crystal; case; functional; computed band-gap energy [eV]; observed
D019 Ni3Sn; under uniaxial strain of +1.2% in the [1-100] direction; HSEsol+SOC; 0.00; unstrained Ni3Sn (P63/mmc): band gap = 0 eV (metallic, no gap)